Computed values

PBEsol predicts that chalcopyrite CuGaSe2 (I-42d) has a volume of 21.7 Å³ per atom. As measured, it has a volume of 21.76 Å³/atom (293 K, diffraction). LDA predicts that U2BiN2(101) surface (I4/mmm, tetragonal) (film 3.7 angstroms in thickness) has a work function of 2.82 eV. BEEF-vdW predicts that Sc2PdCu2 (P4/mbm, tetragonal) (remark: doubtful: it includes the strain energy of another functional's geometry) has a formation energy of -0.40 eV per atom. PBEsol predicts that Ca2MgPAs (Cmc21, orthorhombic) has a calculated band gap of 1.23 eV. PBEsol gives FeCo8Ni3(10-10) surface (P-31m, trigonal) (film 11.1 angstroms in thickness) a surface energy of 2.90 J/m². r2SCAN gives the P_Se defect in YAgOSe (R-3m, rhombohedral) (substituted fraction x = 1/8) (remark: doubtful: the moment doesn't fit the electron count, so bands are partly filled on this k-mesh) a net spin moment of the cell of 0.556 μB and a largest spin moment on one atom of 0.154 μB. TM predicts that the (100) surface of Cs2SnCl2At2 (I4/mmm) (5.6 Å film) (remark: doubtful: it includes the strain energy of another functional's geometry) has a surface energy of 0.15 J/m². PBEsol gives the Pt_Ni defect in NbNi3Se4 (P-43m, cubic) (substituted fraction x = 1/12) a density of states within about 0.4 eV of the Fermi level of 0.842 states/eV per atom, a net spin moment of the cell of 0.000 μB and a largest spin moment on one atom of 0.000 μB. r²SCAN+rVV10+SOC predicts that Mo4S2TeSe5 (Pm, monoclinic) (remark: doubtful) has an electron effective mass of 0.70 electron masses. r²SCAN+SOC predicts that the Mg_Au defect in CuPd6AuSn4 (P-3m1, trigonal) (substituted fraction x = 1/4) (remark: doubtful: it includes the strain energy of another functional's geometry) has a substitution energy of -1.11 eV. r2SCAN predicts that the Sr_Hf defect in rocksalt HfC (Fm-3m, cubic) (substituted fraction x = 1/16) has a lattice constant a of 4.676 Å, a mean distance from the doped site to its 6 nearest neighbours of 2.470 Å and a change in volume per atom of 2.717 %. PBEsol gives the neutral V_Si defect (4-fold site) in La2Ir4CuSi3 (P-4m2, tetragonal) (30-atom simulation cell) a density of states within about 0.4 eV of the Fermi level of 0.423 states/eV per atom. HSE06 gives BeGeN2(110) surface (I-42d, tetragonal) (film 8.9 angstroms in thickness) an ionization energy of 6.74 eV. MACE-MPA-0 (machine-learned potential) gives NbNi4Al5 (P4/mmm) (remark: without LO-TO splitting) a highest zone-center phonon of 342 cm⁻¹. LDA predicts that the I_Te defect (site 2 of 2) in BiTe2Br4 (P-1, triclinic) (substituted fraction x = 1/8) has a net spin moment of the cell of 0.999 μB and a largest spin moment on one atom of 0.204 μB. r2SCAN gives the Cd_In defect in LaZn2In (Pmma, orthorhombic) (substituted fraction x = 1/8) a lattice constant a of 5.373 Å, a lattice constant b of 4.277 Å, a lattice constant c of 7.740 Å, a mean distance from the doped site to its 4 nearest neighbours of 2.921 Å and a change in volume per atom of -0.292 %.